Simulation summary

Cs2ScAgH6 (space group Fm-3m) was studied in DD-r2SCANH, where its calculated smallest direct gap equals 4.208 eV. When TiO2 (P42/mnm) is measured, the volume is 10.41 Å³/atom (diffraction). rutile TiO2 (space group P42/mnm) was studied in r²SCAN, where its volume equals 10.4 Å³/atom. Experimentally, unstrained Co2MnSi (Heusler, Fm-3m) has an ordered moment of 3.57 μB (for Mn). L21 Co<sub>2</sub>MnSi (-2% biaxial strain parallel to (111)) was studied in DFT-LDA, where its largest spin moment on one atom equals 2.811 μB, its energy relative to the unstrained cell equals 14.80 meV/atom and its mean in-plane stress, positive in tension equals -11.54 GPa. Within HLE17, Pd<sub>3</sub>O<sub>8</sub> (space group R-3, no. 148) is found to have a density of states within about 0.4 eV of the Fermi level of 0.507 states/eV per atom. Measurements on unstrained SnCa2O4 (Pbam) find a band gap of 5.05 eV. Within HSE, SnCa<sub>2</sub>O<sub>4</sub> (space group Pbam, no. 55) ((001)-plane biaxial strain: +3%, cell clamped out of plane) is found to have a calculated smallest direct gap of 4.291 eV, an energy relative to the unstrained cell of 20.26 meV/atom and a mean in-plane stress, positive in tension of 7.977 GPa. Within HSE, Y<sub>2</sub>CsBr<sub>7</sub> (space group Cmmm, no. 65) is found to have a calculated smallest direct gap of 4.120 eV. Ni<sub>4</sub>Se (space group I-42m, no. 121) (keeping the Pd<sub>4</sub>Se lattice) was studied in GGA-PBEsol, where its mean distance to the nearest neighbour equals 2.382 Å and its mean distance from the Ni site to its 12 nearest neighbours equals 2.840 Å. Ga<sub>2</sub>HgSe<sub>4</sub> (space group I-4, no. 82) (keeping the HgGa<sub>2</sub>S<sub>4</sub> lattice) was studied in r²SCAN, where its mean distance to the nearest neighbour equals 2.400 Å and its mean distance from the Se site to its 3 nearest neighbours equals 2.448 Å. Within HLE17, Rh<sub>2</sub>CrZr (space group Pmmm, no. 47) is found to have a calculated band gap of 0.00 eV. Within r2SCAN-L, Ru<sub>7</sub>Ti (space group Fm-3m, no. 225) is found to have a density of states within about 0.2 eV of the Fermi level of 1.121 states/eV per atom. Cu<sub>4</sub>Cl<sub>2</sub>IBr (space group I-4, no. 82) was studied in r2SCAN+rVV10, where its hole mass (harmonic mean over directions) equals 0.790 m_e. orthorhombic HgO (-2.4% biaxial strain parallel to (010)) was studied in HSE06+D3, where its mean electron effective mass equals 0.97 m_e.